| compound | symmetry | case | functional | remark | result | experiment |
|---|---|---|---|---|---|---|
| ScMoO4 | Pbcn | - | r²SCAN+U | - | thermal-conductivity-weighted median phonon mean free path Λ_50 at 300 K (Boltzmann transport, r2SCAN with Hubbard U) 24.7 nm; Γ_4ph/Γ_total of heat-carrying phonons at 300 K (r2SCAN+U, BTE) 3.4 % | - |
| Cu2WTe4 | I-42m | - | r²SCAN+rVV10 | - | formation energy per atom -0.06 eV per atom | - |
| LiPtAl2 | Fm-3m | - | time-dependent r²SCAN | - | main EELS peak energy (TDDFT) 18.6 eV | - |
| Fe₂WO₆ | P4₂/mnm | - | r²SCAN+U | - | rigidity modulus 101 GPa; Young's modulus 262 GPa | - |
| Al₄SiC₄ | Pnma | - | HSE | - | calculated E_g^dir 2.07 eV | Al4SiC4 (hexagonal wurtzite-type Al4SiC4, P63mc): smallest direct gap 3.2 eV (phase modulated spectroscopic ellipsometry) |
| LaNi₂B₂ | C2/c | - | r²SCAN | - | density 7.03 g cm⁻³; E_compound − E_competing phases 21 meV per atom; cohesion energy 5.60 eV per atom; DOS at the Fermi level 0.47 per eV per atom | - |
| TaV₃ (331) | Fm-3m | - | r²SCAN | - | surface energy σ 2.58 J m⁻² | - |
| HT-TiPtGe | - | - | r²SCAN | - | formation energy per atom -0.84 eV per atom | - |
| Ra₃Ir₂O₉ | R-3c | - | r²SCAN | - | volume per atom 15.5 A^3/atom | - |
| ZnAlAsS | R3m | - | r²SCAN | - | formation energy per atom -0.80 eV per atom | - |
| Sc₅Tl₂Bi₂ | Cmce | - | r²SCAN+rVV10 | - | volume per atom 24.6 A^3/atom | - |
| La₄MgMo₂O₁₂ | C2/m | - | r²SCAN | - | formation energy per atom -3.07 eV per atom | - |
| YAgF₄ | P4/mmm | - | PBE0 | - | static k value 9.3 | - |
| monoclinic FeAsO₄ (011) | P2₁/c | - | r²SCAN+U | - | ionisation energy 7.56 eV | - |
| TiTa₄B₆ (081) | Cmmm | - | r²SCAN | - | electron work function 4.68 eV | - |
| NiP₂O₆ | C2/c | - | r²SCAN+U | - | K_0 77 GPa | - |
| Tl₂CeCu₂S₄ | C2/m | - | r²SCANh | - | volume per atom 22.9 A^3/atom | - |
| pyrophanite (MnTiO3) | R-3 | - | r²SCAN+U | - | total magnetic moment per atom 0.00 μB per atom | - |
| NdAlO₃ perovskite | R-3c | - | HSE | 4f levels left out | calculated energy band gap 5.74 eV | - |
| Ca₄Ir₆O₁₉ | I23 | - | r²SCAN | - | rigidity modulus 35 GPa; Young's modulus 93 GPa | - |
| AgCuGa₂Te₂Se₂ | C2 | - | Boltzmann equation in r²SCAN+rVV10 | - | relative coherence contribution to the lattice thermal conductivity at 300 K (dispersion-corrected r2SCAN) 4.47 %; max/min LTC anisotropy at 300 K (DFT-r2SCAN + BTE) 1.31; lowest principal lattice thermal conductivity at 300 K from the phonon Boltzmann equation with r2SCAN force constants 1.92 W/mK; mean relative phonon linewidth at 300 K (dispersion-corrected r2SCAN) 3.0 %; average lattice thermal conductivity at 300 K from the Boltzmann transport equation with r2SCAN 2.21 W/mK | - |
| Cu₂PS₄ | I-42m | - | r²SCAN | - | formation energy per atom -0.33 eV per atom | - |
| La₄Ir₆O₁₉ | I23 | - | r²SCAN | - | rigidity modulus 63 GPa; Young's modulus 164 GPa | - |
| olivine-type Ca₂GeO₄ | - | - | HSE | - | volume per atom 14.5 A^3/atom | volume 14.46 Å³/atom (295 K, diffraction) |
| Al₄SiO₈ (101) | P-1 | - | r²SCAN+rVV10 | perhaps lowered by a distortion | surface energy σ 1.86 J m⁻² | - |
| LiCa₃Sb | Cmcm | - | r²SCAN | - | density 2.73 g cm⁻³; E_compound − E_competing phases 144 meV per atom; cohesion energy 2.60 eV per atom; DOS at the Fermi level 0.56 per eV per atom | - |
| PbIn₂O₅ | Cmcm | - | r²SCAN | - | total magnetic moment per atom 0.00 μB per atom | - |
| orthorhombic perovskite NdGaO₃ | - | temperature: 300, carriers: electrons, doping: 19 | r²SCAN | - | AMSET electron mobility along the second-best axis at 300 K 79 cm² V⁻¹ s⁻¹; ratio of POP to total scattering rate for electrons in the pristine crystal at T = 300 K 89 %; electron POP scattering rate at 300 K (undoped crystal) 37.8 per ps; μ_n from AMSET at 300 K and 10¹⁹ electrons/cm³ 85 cm² V⁻¹ s⁻¹; AMSET n-type conductivity at 300 K for n = 10¹⁹ cm⁻³ 136 S/cm; maximum n-type power factor along the best axis at 300 K (AMSET) 4.2 μW/(cm K²) | - |
| Mg₂Hg₂TeSe₃ | C2 | - | r²SCAN | - | clamped-ion permittivity ε_∞ computed with the r2SCAN functional 6.79 | - |
| rock-salt TaC | Fm-3m | - | GGA-PBEsol | - | formation energy per atom -0.68 eV per atom | formation enthalpy -144.1 kJ/mol (298 K) |
| Dy2Tl | Pmmn | (100) surface | r²SCAN | - | electron work function 3.49 eV | - |
| Mn₃CoSi₄ | R3 | - | OFR2 | - | volume per atom 11.0 A^3/atom | - |